Calculated properties

Mg3PCl3 (Pm-3m) | HSE06 | calculated least direct gap: 3.34 eV
Sm2MgSi2 (P4/mbm) | PBE | energy of formation: -0.70 eV per atom
GdRhZn2 (I4/mmm) | r²SCAN | largest atomic moment: 7.04 μB | magnetisation: 0.00 T | size of the spin polarisation at Fermi level: 0.0 % | lead of parallel spins over the best other order: -17 meV per magnetic atom
RbCu3O4 (Cmmm) | r2SCAN+rVV10 | volume: 15.6 Å³ per atom
RbTlCl3 (Fm-3m) | r2SCAN+rVV10 | net moment: 0.00 μB per atom
K2Zn3Se4 (C222) | HSE06 | calculated band gap: 2.66 eV [lab value: K2Zn3Se4 (P2/c): band gap = 2.97 eV (powder, diffuse reflectance)]
U6Co6Ni3B4 (P6/mmm) | r²SCAN | net moment: 0.27 μB per atom
LaGa2Al2 (I4/mmm) | the RPA on formation and cohesion (on PBEsol's orbitals) | formation energy by the RPA: -0.52 eV per atom
BaW3N6 (P63/m) | r²SCAN | energy of formation: -0.53 eV per atom
TiMo4As4 (Cm) | r²SCAN | density: 7.91 g/cm³ | cohesive energy: 4.76 eV/atom | states at Fermi level: 0.42 per eV per atom
KCu4S3 (P4/mmm) | HSEsol | net moment: 0.00 μB per atom
Na3AgO2 (Ibam) | HSE06 | volume: 14.6 Å³ per atom [lab value: volume = 14.68 Å³/atom (diffraction)]
BaMn2Ge2 (I4/mmm) | PBE | calculated band gap: 0.00 eV
ScZrMnNi3 (R3m) | r²SCAN | calculated band gap: 0.00 eV
Pb2FeWO6 (Pnma) | r2SCAN+U+rVV10 | volume: 13.2 Å³ per atom
ScFeRu2 (Fm-3m) | r²SCAN | energy of formation: -0.20 eV per atom
BaPt2Ge2 (P4/nmm) | PBE | volume: 21.4 Å³ per atom
scheelite-type potassium perrhenate | DD-RSH-CAM with spin-orbit coupling | calculated excess of the least direct gap over the band gap by DD-RSH-CAM: 0.00 eV
NiSnSe (Pca2_1) | PBE | net moment: 0.00 μB per atom
Cs2AuRhI6 (Fm-3m) | r2SCAN+rVV10 | volume: 36.3 Å³ per atom
Li2TcCl6 (C2/m) | HSE06 | calculated least direct gap: 3.31 eV
PtCOI2 (C2/c) | r2SCAN+D4 | lattice energy: 116.6 kJ/mol
La2ThO4Cl2 (I4/mmm) | r²SCAN | energy of formation: -3.73 eV per atom
LiAc2OsO6 (P21/c) | r²SCAN | density: 9.64 g/cm³ | energy above competing phases: -79 meV/atom | cohesive energy: 6.10 eV/atom
Mn2O3 (R-3) | r2SCAN+U | density: 5.11 g/cm³ | energy above competing phases: 22 meV/atom [lab value: Mn2O3 (bixbyite, Tl2O3 type, Ia-3): density = 5.032 g/cm³ (298 K, X-ray density)]
CsNaZrF6 (F-43m) | r²SCAN | calculated band gap: 7.67 eV
portlandite (calcium hydroxide) | HSE06 | calculated band gap: 5.88 eV
Cs3Ca2Cl7 (I4/mmm) | r²SCAN | net moment: 0.00 μB per atom
rubidium tetrachloroaurate (C2/c) | r²SCAN | volume: 29.8 Å³ per atom [lab value: volume = 29.33 Å³/atom (diffraction)]
RaHfO3 (Pm-3m) | PBEsol | calculated band gap: 3.61 eV
CsNiCrF6 (F-43m) | PBE | volume: 15.0 Å³ per atom
K2ZrSiO5 (P63/mmc) | r²SCAN | volume: 14.7 Å³ per atom